zirconium oxide (ZrO₂) (space group R3̄m, No. 166) | HSE06+D3(BJ) | volume: 12.1 Å³/atom [experiment: ZrO2 (P21/c): volume = 11.74 Å³/atom (diffraction)]
CoRh₂Zn intermetallic (space group P4/mmm, No. 123) | DFT-HSE06 | volume: 13.3 Å³/atom
gold silicide (Au₅Si) (space group P6̄2m, No. 189) | DFT-HSE06 | volume: 17.1 Å³/atom
Zn2CdHgS3Se (space group Amm2) | DFT-PBEsol | volume: 22.7 Å³/atom
Ga2AsSb (space group Cm) | DFT-r2SCAN | volume: 25.7 Å³/atom
tin arsenide (SnAs) (space group C2/m, No. 12) | r2SCAN+rVV10 | volume: 27.9 Å³/atom
SbSeI (space group P6₃mc, No. 186) | HSE06+D3(BJ) | volume: 30.6 Å³/atom [experiment: SbSeI (Pnma): volume = 31.15 Å³/atom (diffraction)]
LiCa2NS (space group P4/mmm) | LAK | volume: 17.8 Å³/atom
c-Hf₃N₄, ε_[110] = +3%, uniaxial | DFT-r2SCAN | volume: 10.9 Å³/atom [experiment: unstrained Hf3N4 (I-43d): volume = 10.75 Å³/atom (diffraction)]
ZrS₂Br₂ (space group C2/m, No. 12), biaxially strained by -1% in the (001) plane | DFT (LDA) | volume: 24.1 Å³/atom
Sb4Al3PAs6 (space group R3m) | MACE-MPA-0 (machine-learned potential) | volume: 31.0 Å³/atom
CdPb₃SSeTe₂ (space group Cm, No. 8) | vdW-DF2 | volume: 35.7 Å³/atom